Computed values

compound	space group	case	measured	theory	remark	result
Na2PdH6	Fm-3m	-	-	DFT-PBEsol	-	average volume per atom 11 Å³/atom
HfSHBr	-	tantalum substituting for hafnium in a sheet, substituted fraction x = 1/9	-	LAK	-	net spin magnetic moment per cell 1 μ_B; largest single-site spin moment (m_max) 0.600 μ_B
ZrTi3N	Pm-3m	neutral zirconium antisite on the titanium site, 40-atom simulation cell	-	SG4	-	density of states within about 0.4 eV of the Fermi energy 0.981 states/eV per atom
(11-20) Ti4GaC2S surface	P-6m2	slab thickness = 7.8 Å	-	DFT-PBEsol	-	surface energy per unit area 2.5 J/m^2
CoNiGe	Pmc2_1	neutral vacant germanium site (next to 3 Co and 7 Ni), 24-atom cell, chemical potentials of the pure elements	-	DFT-PBEsol	-	E_form 2.5 eV
Au	Fm-3m	Mg substituting for Au, 1 in 27	-	r2SCAN+SOC	doubtful	substitution energy -1.5 eV
(010) Ba2AuSe surface	Pmmn	slab thickness = 13.1 Å	-	DFT (LDA)	-	density of states within about 0.2 eV of the Fermi energy 0.629 states/eV per atom
Ni3Au4	I4/mmm	gallium substituting for gold (13-fold site), substituted fraction x = 1/20	-	DFT-r2SCAN	-	lattice parameter along the a axis 2.881 Å; c 24.38 Å; average nearest-neighbor distance at the 13-coordinate dopant site 2.792 Å; relative change in volume per atom -0.704 %
ordered Sn1.5Si0.5S3	R3	-	-	DSH	-	computed electronic band gap 1.3 eV
(101) Zr5Te4 surface	I4/m	slab thickness = 10.8 Å	-	DFT-r2SCAN	-	WF 3.4 eV
(100) FeIr2Pt surface	I-4m2	slab thickness = 5.7 Å	-	BLYP	-	WF 4.7 eV
MoCoNi2	-	(001) film, about 8 Å thick ({0001} on the underlying hexagonal axes), with Pt for the outermost Co	-	DFT-HSE06	-	computed electronic band gap 0.0 eV
BaSrNCl	R3m	-	-	DFT-r2SCAN	-	formation energy from the elements -1.6 eV atom⁻¹
Fe11Si5	Pm-3m	germanium substituting for silicon (site 2 of 3), substituted fraction x = 1/10	-	DFT (LDA)	-	density of states within about 0.4 eV of the Fermi energy 0.833 states/eV per atom; net spin magnetic moment per cell 26.6 μ_B; largest single-site spin moment (m_max) 2.718 μ_B
(110) AuInSn surface	F-43m	slab thickness = 7.0 Å	-	r2SCAN+SOC	-	density of states within about 0.2 eV of the Fermi energy 0.576 states/eV per atom
SrCuGa2Al	I-4m2	germanium substituting for gallium, substituted fraction x = 1/10	-	DFT-PBEsol	-	density of states within about 0.4 eV of the Fermi energy 0.340 states/eV per atom
HfRhCoIn	I-4m2	iron substituting for rhodium, substituted fraction x = 1/8	-	MACE-MPA-0 (machine-learned potential)	doubtful	substitution energy 1.4 eV
Na4MgSi2Se6	C2	Sb substituting for Si, 1 in 4	-	HLE16	-	computed energy gap between occupied and unoccupied states 0.000 eV
Sc4SiGe3O14	R-3m	-	-	DFT-HSE06	doubtful: it includes the strain energy of another functional's geometry	Sc2Si2O7–Sc2Ge2O7 mixing energy (Fd-3m endmembers as reference) 1.456 meV per atom
CuSO4 (copper sulfate)	P-42c	(101) surface plane, slab thickness = 11.8 Å	-	DFT-HSE06	-	E_vac − E_VBM 9.1 eV
CaIrIn4	Pmma	(001) surface, 7.4 Å film	-	DFT-HSE06	-	WF 3.5 eV
CaY2Ag6	P6/mmm	-	-	r2SCAN+D3(BJ)-ATM	-	density of states within about 0.4 eV of the Fermi energy 0.560 states/eV per atom
alpha-SnS	Pnma	Mo substituting for Sn, 1 in 16	undoped SnS (orthorhombic layered, Pnma): band gap 1.15 eV (80 K, optical absorption)	DFT-HSE06	doubtful: the moment doesn't fit the electron count, so bands are partly filled on this k-mesh	computed width of the largest electronic gap close to EF 1.052 eV; computed energy gap between occupied and unoccupied states 0.000 eV; net spin magnetic moment per cell 2.5 μ_B; largest single-site spin moment (m_max) 2.439 μ_B
GaAlO3	Cm	neutral vacant aluminum site (site 3 of 3), 30-atom cell, chemical potentials of the pure elements	-	DFT-HSE06	-	E_form 12.7 eV
Nb3WC4	Fmm2	-	-	DFT-r2SCAN	-	theoretical density 9.398 g cm⁻³; ⟨dNN⟩ 2.217 Å; lattice parameter along the a axis 5.719 Å; unit-cell parameter b 6.039 Å; c 10.45 Å; mean interatomic distance between tungsten and its 6 nearest neighbouring atoms 2.223 Å
(100) LaRh4In6 surface	I-42m	slab thickness = 10.3 Å	-	DFT-PBEsol	-	surface energy per unit area 1.5 J/m^2
(010) CaYIr2Ga surface	Imm2	slab thickness = 8.6 Å	-	HSEsol	doubtful	WF 3.5 eV
Y4PdAg2Ga	R-3m	-	-	HISS	-	computed electronic band gap 0.0 eV
(100) Sc3Pd2 surface	P4/mbm	slab thickness = 3.6 Å	-	MS1	-	density of states within about 0.2 eV of the Fermi energy 1.066 states/eV per atom
Ti3AlC	R-3m	tin substituting for aluminum, substituted fraction x = 1/7	-	DFT-PBEsol	-	substitution energy -0.3 eV
(11-20) NbPtCu surface	P-6m2	slab thickness = 4.3 Å	-	DFT-PBEsol	-	WF 5.0 eV
Co6Ni7Cu	P3m1	zinc substituting for cobalt (site 1 of 6), 16.7% Zn substitution	-	DFT-PBEsol	-	density of states within about 0.4 eV of the Fermi energy 1.101 states/eV per atom; spin polarisation near the Fermi level -53.86 %; net spin magnetic moment per cell 11.66 μ_B; largest single-site spin moment (m_max) 1.736 μ_B